Simulation summary

According to HSE06, ScPd₂Sb [P6₃/mmc, no. 194] has a volume of 18.5 Å³/atom.

According to r2SCAN, Ba₂Pb₂As₂O [I4/mmm, no. 139] has a density of 6.916 g/cm³, a mean distance to the nearest neighbour of 2.794 Å, a lattice constant a of 4.954 Å, a lattice constant c of 16.72 Å and a mean distance from the Pb site to its 2 nearest neighbours of 2.477 Å.

According to r2SCAN, WTeO₆ [P6/mmm, no. 191] has a volume of 14.6 Å³/atom.

At the HSE06+D3 level, C₂H₆Se₆ [P2₁/c, no. 14] (-1% axial strain in the [010] direction) shows a longest distance from C to its first shell of neighbours of 1.462 Å and a mean transverse strain of 0.496 %.

According to r2SCAN+D3(BJ), Hf3S5Te [P3m1] (+3.6% biaxial strain in the (0001) plane) has an energy relative to the unstrained cell of 26.97 meV/atom and a mean in-plane stress, positive in tension of 5.000 GPa.

According to mBEEF, C2Sb2O6S2 [C2/c] (at 6 GPa) (remark: doubtful) has a hole mass (harmonic mean over directions) of 1.008 m_e.

At the r2SCAN level, MnRhCoGe [F-43m] (-1% uniaxial strain along [111]) shows a uniaxial stress, positive in tension of -2.966 GPa.

Experiment gives CuInS2 (I-42d) a formation enthalpy of -0.574 eV per atom (give or take 0.034, from 902 to 1,110 K, by Knudsen-cell mass spectrometry). According to vdW-DF2, CuAu-ordered CuInS2 [P-4m2] has a formation energy of -0.66 eV/atom.

According to EAM (force field), Ta₆Mo [I4/mmm, no. 139] (biaxial ε_∥ = -3%, (110) plane) has a volume of 17.1 Å³/atom.

At the PBEsol level, Ga₃AlAsBi₃ [Pmm2, no. 25] shows a formation energy of -0.01 eV/atom.

According to r2SCAN, Ti₂BN [Cmcm, no. 63] (+3% axial strain in the [010] direction) has a lattice constant a of 3.111 Å, a lattice constant b of 17.64 Å, a lattice constant c of 2.998 Å, a density of 4.867 g/cm³, a mean distance to the nearest neighbour of 1.981 Å and a shortest distance from Ti to its first shell of neighbours of 2.052 Å.

According to HSE06, Ba₂NiCuAs₂ [P6̄m2, no. 187] has a formation energy of -0.85 eV/atom.

Experiment gives unstrained Ba0.5Sr0.5Nb2O6 (tetragonal tungsten bronze, P4bm) a band gap of 3.26 eV (ceramic, spectroscopic ellipsometry). At the LAK level, ordered Ba₀.₅Sr₀.₅Nb₂O₆ [P2/m, no. 10] (biaxial ε_∥ = +2.4%, (100) plane) shows a calculated band gap of 3.03 eV.

According to LDA, Y₂CoPt [P4/mmm, no. 123] has a magnetic moment of 0.04 μB/atom.

According to r2SCAN, U2Pt2Sn [P4/mbm] has a magnetic moment of 0.90 μB/atom.

At the HSE06+D3(BJ) level, ZrNb₂WSe₈ [Pmm2, no. 25] shows a calculated band gap of 0.00 eV.